DFT results

Formula; Symmetry; Case; Method; Remark; Result; lab value
Ta7Mo; I4/mmm; -; DFT (PBEsol); -; "N(E) within ~0.2 eV of EF 1.189 states/eV per atom; shear modulus (VRH average) 65.87 GPa; modulus of elasticity (Hill average) 179.3 GPa; C11 308.3 GPa; C12 172.1 GPa; C13 166.9 GPa"; -
(100) tetragonal La₂Pt₂Au surface; P4/mbm, no. 127; 11.5 Å film; DFT (PBEsol); -; WF 3.18 eV; -
tetragonal indium phosphide (InP); P4₂/mnm, no. 136; (100) facet, 10.8 Å film; DFT-LDA; -; computed minimum vertical band gap 1.053 eV; bulk InP (F-43m): band gap = 1.41 eV (direct)
hexagonal ruthenium(III) iodide (RuI₃); P6₃/mcm, no. 193; neutral interstitial iodine, 24-atom cell, I-rich; MACE-MPA-0 (machine-learned potential); doubtful: it includes the strain energy of another functional's geometry; formation energy E_f 1.79 eV; -
PbI2; P3m1; sheet, 2 layers; rVV10; -; computed VBM–CBM gap 2.27 eV; PbI2 (R-3m): band gap = 2.98 eV (film, 1 layer, scanning tunnelling spectroscopy)
(010) orthorhombic Fe₅Si surface; Cmmm, no. 65; 17.7 Å film; N12; -; "N(E) within ~0.2 eV of EF 0.939 states/eV per atom; spin polarization near EF 9.26 %; maximum local spin moment 2.271 μB"; -
NbW2Mo4; I4mm; (100) surface, 6.3 Å film; r2SCAN meta-GGA; doubtful: the cells may differ in a second way, such as a distortion that only some of them made, so their differences needn't come from the stated change; "mean nearest-neighbour distance 2.542 angstrom; slab thickness d between the centres of the outermost atoms 5.011 angstrom; closest atom–atom distance 2.473 angstrom"; -
MgZn₂P₂; -; (11-20) film, about 8 Å thick (on the ordered crystal's own axes); optB88-vdW; -; valence band maximum below the vacuum level 4.70 eV; -
yttrium orthoaluminate (YAlO₃); -; (010) film, about 11 Å thick (on the ordered crystal's own axes), with S for the outermost O; vdW-DF3-opt1; -; conduction band minimum below the vacuum level 4.56 eV; -
HfSnS4; Imma; -; HSE06@PBE; -; computed VBM–CBM gap 1.20 eV; -
(110) tetragonal Hf₃Mn₂Fe surface; P4/mmm, no. 123; 8.8 Å film; DFT (PBEsol); -; surface energy per unit area 2.36 J/m^2; -
orthorhombic CsNa₂TaSe₂S₂; Fmm2, no. 42; -; HSE06 hybrid DFT; -; volume 31.5 A^3/atom; -